First-principles data

DFT (PBE) run on BaSnPb2O6 (P4/mmm), on the lattice of BaSnZr2O6 finished: calculated energy band gap = 0.00 eV
DFT (PBEsol) run on MnPdTi₂O₆ (R3) (remark: doubtful) finished: magnetic moment = 0.30 μ_B/atom
MACE-MPA-0 (machine-learned potential) run on CoNiCu₂ (Cmmm) finished: formation energy per atom = 0.13 eV per atom
DFT-LDA run on CdZnSSe (P3m1), -2.4% uniaxial strain along [0001] finished: lattice parameter a = 4.032 Å, cell parameter along the c axis = 19.31 Å, mass per unit volume = 5.293 g cm⁻³, nearest-neighbor distance averaged over all atoms = 2.393 Å, distance from zinc to the closest atom in its first coordination shell = 2.282 Å, maximum first-shell Zn–neighbour separation r_max = 2.439 Å
DFT (PBEsol) run on Cu₂Al₂Se₃Te (C2) finished: effective mass of electrons = 0.11 m_e
DFT (PBE) run on wurtzite gallium nitride (P6₃mc), +2.4% uniaxial strain along [1-100] finished: lowest q = 0 optical phonon frequency ν_opt (minus sign if imaginary) = 132.7 1/cm
RPBE run on Sn4S3Se, sheet (remark: doubtful) finished: E_vac − E_VBM = 3.98 eV
optB88-vdW run on Au₃Zn (Pm-3m) finished: incompressibility = 138 GPa
DFT-LDA run on gold (Au) (Fm-3m), at 5 GPa finished: volume = 16.2 Å3/atom; vs experiment: Au (Fm-3m) at ambient pressure: volume = 16.96 Å³/atom (diffraction)
DFT (PBE) run on YScInN3 (P3m1) finished: lowest q = 0 optical phonon frequency ν_opt (minus sign if imaginary) = 98.98 1/cm, mean clamped-ion dielectric constant = 9.373
DFT (PBE) run on layered cesium antimony iodide finished: lattice parameter a = 8.664 Å, cell parameter along the c axis = 10.64 Å, mass per unit volume = 4.283 g cm⁻³, nearest-neighbor distance averaged over all atoms = 3.268 Å, distance from iodine to the closest atom in its first coordination shell = 2.916 Å, maximum first-shell I–neighbour separation r_max = 3.182 Å; vs experiment: a = 8.407, c = 10.399 Å (layered polymorph, 300 K, powder XRD)
PET-OMAD-S+D3(BJ) (machine-learned potential) run on K4ZnP2 (C2221), +1.5% biaxial strain in the (001) plane finished: volume = 28.9 Å3/atom; vs experiment: unstrained K4ZnP2 (R-3m): volume = 34.53 Å³/atom (diffraction)
DFT (PBEsol) run on SbVO₄ (Cmmm), on the lattice of SbNbO4 finished: average DOS within approximately ±0.2 eV of the Fermi level = 0.624 states/eV per atom, spin polarization around the Fermi energy = 67.68 %
PET-OMat-S (machine-learned potential) run on L21 Rh₂CuSn finished: Voigt–Reuss–Hill shear modulus = 65.17 GPa, VRH-averaged elastic modulus E = 173.8 GPa, single-crystal elastic constant C11 = 223.1 GPa, single-crystal elastic constant C12 = 148.7 GPa, single-crystal elastic constant C44 = 94.79 GPa, polycrystalline Poisson's ratio ν (Hill average) = 0.333
DFT (PBE) run on FeCo₂Ni₃ (C2/m) finished: calculated energy band gap = 0.00 eV
DFT (PBEsol) run on NiCu (Pmmn) finished: highest spin moment of any atom = 0.240 Bohr magnetons, energy relative to the ordered P-6m2 structure = 8.064 meV/atom